DFT results

At the optB88-vdW level, trigonal ordered PbSe$_{0.5}$Te$_{0.5}$ in P3m1, trigonal shows an atomic volume of 40.4 A^3/atom.

At the HSE06 level, orthorhombic MnNiSSe in Pmm2, orthorhombic shows a density of states within about 0.2 eV of the Fermi energy of 0.251 states/eV per atom and a mean Fermi velocity ⟨v$_F$⟩ of 6.997 10⁵ m/s.

At the HLE17 level, IBr3 in P-1 (at 3 GPa) shows a computed VBM–CBM gap of 1.18 eV.

At the PBEsol level, A15 Nb$_3$Si in Pm$\bar{3}$n, cubic (-2.25% biaxial strain in the (001) plane) shows a density of states within about 0.2 eV of the Fermi energy of 1.152 states/eV per atom and an average in-plane stress (σ$_{xx}$ + σ$_{yy}$)/2 (tensile > 0) of -9.070 GPa.

At the r2SCAN level, tetragonal Ge$_2$MnOS$_6$Sr$_2$ in P$\bar{4}$2$_1$m, tetragonal (no spin) shows an atomic volume of 22.6 A^3/atom. When Ge2MnOS6Sr2 (P-421m) is measured, the volume is 23.42 Å³/atom (293 K, diffraction).

At the MACE-MPA-0 (machine-learned potential) level, orthorhombic BiO$_9$Pb$_2$ScSn$_2$ in Cmmm, orthorhombic shows an atomic volume of 13.9 A^3/atom.

According to SevenNet-0 (machine-learned potential), tetragonal Fe-Co-Pd-Ni compound Fe$_6$Co$_3$PdNi$_2$ in P4/mmm, tetragonal (remark: without LO-TO splitting) has an ω$_{max}$(Γ) of 270 1/cm.

At the HSE06+D3(BJ) level, C26H28N4O2 in P21/c (at 1 GPa) shows a computed lowest direct band-gap energy E$_{dir}$ of 2.792 eV.